First-principles data

Task: estimate the DFT (PBEsol) result for zinc-blende AlAs (F-43m) (at 2 GPa).
Answer: CBM effective mass 0.30 mₑ
Measurements on AlAs (F-43m) at ambient pressure find an electron mass of 0.35 m_e (density-of-states, approximate).

Task: estimate the vdW-DF-cx result for CsCl-type MgAu (-1.6% uniaxial deformation along [001]).
Answer: V/N 17 Å3/atom
When unstrained MgAu (Pm-3m) is measured, the volume is 17.48 Å³/atom (diffraction).

Q: What does DFT (PBEsol) give for Li4Cl3F (Pm-3m) (remark: doubtful: the cell and its end members may not have kept one structure)?
A: The formation energy referenced to the Fm-3m phases of LiCl and LiF is 110.6 meV/atom.

Task: estimate the GW (G₀W₀@PBE) result for 2H-SiGe (-2.4% equibiaxial strain in (0001), other strain components zero).
Answer: calculated min. direct gap 1.500 eV